- tetragonal HfTiCN (P4mm, no. 99): MACE-MPA-0 (machine-learned potential) shear modulus (Hill average) 174.7 GPa, Young's modulus (Hill average) 430.5 GPa, elastic constant C11 513.2 GPa, elastic constant C12 178.9 GPa, elastic constant C13 130.1 GPa, elastic constant C33 509.8 GPa
- rhombohedral AgLi₄Cl₅ (R3̄m, no. 166): LDA volume 16 Å³/atom
- tetragonal Ga₃P₂As (I4̄m2, no. 119): PBEsol on HSE06 bands + SOC hole mobility at 300 K (mean over directions) 339.7 cm²/(V s), hole mobility at 300 K (in the basal plane) 356.4 cm²/(V s), hole mobility at 300 K (along c) 306.4 cm²/(V s), hole mobility at 300 K (in the strained plane, on average) 356.4 cm²/(V s), hole mobility at 300 K (normal to the strained plane) 306.4 cm²/(V s)
- orthorhombic AuPdLaCa (Amm2, no. 38): PBEsol energy of formation -0.8 eV/atom
- tetragonal MoW₂Ta₂ (I4mm, no. 107), ε_[100] = +3%, uniaxial: PBEsol (remark: without LO-TO splitting) top optical phonon 244 cm-1
- tetragonal Mo₅Ti₃ (P4̄m2, no. 115): HSE06 computed band gap 0.0 eV
- Mn2FeNi (Pmm2), at 4 GPa: r2SCAN lowest optical phonon at the zone centre (negative if imaginary) 148.8 cm⁻¹
- trigonal Zn₆S₅Te (P3m1, no. 156): EV93 mean electron mass 0.21 m_e
- tetragonal AlTiCo₂ (P4/mmm, no. 123): LDA (VWN) density of states within about 0.2 eV of the Fermi level 0.884 states/eV per atom, mean Fermi velocity 2.546 10⁵ m/s, largest spin moment on one atom 0.000 μB; vs measured: AlTiCo2 (Fm-3m): ordered moment 0.35 μB (for Co)
- LiNbO3-type MgSiO₃, under 1.5 GPa pressure: PBEsol (remark: without LO-TO splitting) top optical phonon 840 cm-1; vs measured: MgSiO3 (R-3) at ambient pressure: highest zone-centre phonon 802 cm⁻¹ (powder, 293 K, Raman spectroscopy)
- Sr2SnO4 (Cmce): PBEsol volume 15 Å³/atom
- monoclinic AlGa₂NAs₂ (Cm, no. 8): PBEsol density of states within about 0.4 eV of the Fermi level 0.048 states/eV per atom
- tetragonal Pt₂LaAs₂ (I4/mmm, no. 139): HSE06 computed band gap 0.0 eV
- cubic CaSr₃S₄ (Pm3̄m, no. 221): HSE06 energy of formation -2.3 eV/atom
- ZrPt2S5Se (P3m1): rVV10 volume 21 Å³/atom
- tetragonal Al₃PtLa (I4mm, no. 107): PET-OMAD-S (machine-learned potential) lowest optical phonon at the zone centre (negative if imaginary) 75.85 cm⁻¹